Calculated properties

ordered Si<sub>0.5</sub>Ge<sub>0.5</sub>O<sub>2</sub> in P6<sub>3</sub>
functional: r²SCAN
atomic volume: 16 Å³ per atom

MgO
functional: PBE+D3(BJ)
atomic volume: 9 Å³ per atom
measured: volume 9.28 Å³/atom (77 K, diffraction)

ordered Zn<sub>0.25</sub>Cd<sub>0.75</sub>Te<sub>0.5</sub>Se<sub>0.5</sub> in Fmm2
functional: Stillinger-Weber (force field)
atomic volume: 29 Å³ per atom

LiH<sub>4</sub>N<sub>3</sub>C<sub>3</sub>O<sub>4</sub> in P-1
functional: PBE+D3(BJ)
atomic volume: 9 Å³ per atom

Al<sub>3</sub>P<sub>2</sub>As in Imm2
functional: MACE-MPA-0 (machine-learned potential)
atomic volume: 21 Å³ per atom

ordered Hf<sub>1.5</sub>Zr<sub>0.5</sub>O<sub>2</sub>STe in P1
functional: MACE-MPA-0 (machine-learned potential)
atomic volume: 17 Å³ per atom

PtCdGa in F-43m
functional: GGA-PBEsol
atomic volume: 19 Å³ per atom

InMo in Pm-3m
functional: GGA-PBE
atomic volume: 18 Å³ per atom

CdHg2Zn3Se3Te3 in P31m
functional: Stillinger-Weber (force field)
atomic volume: 28 Å³ per atom

Zn<sub>3</sub>S<sub>2</sub>Se in Cm
functional: Stillinger-Weber (force field)
atomic volume: 21 Å³ per atom

GaAlP2 in P-4m2
functional: PW91
atomic volume: 21 Å³ per atom

HfSn3Ge2Si2O16 in C2
functional: SevenNet-l3i5 (machine-learned potential)
atomic volume: 10 Å³ per atom

In<sub>2</sub>Sn in C2/m
functional: PET-MAD-S 1.6 (machine-learned potential)
atomic volume: 26 Å³ per atom

ordered Cd<sub>0.75</sub>Zn<sub>0.25</sub>S in Pmm2
functional: GGA-PBE
atomic volume: 24 Å³ per atom

Ir
functional: revPBE
atomic volume: 15 Å³ per atom
measured: volume 14.15 Å³/atom (diffraction)

ordered GaTe<sub>0.25</sub>Se<sub>0.5</sub>S<sub>0.25</sub> in Cm
functional: DFT-LDA
atomic volume: 24 Å³ per atom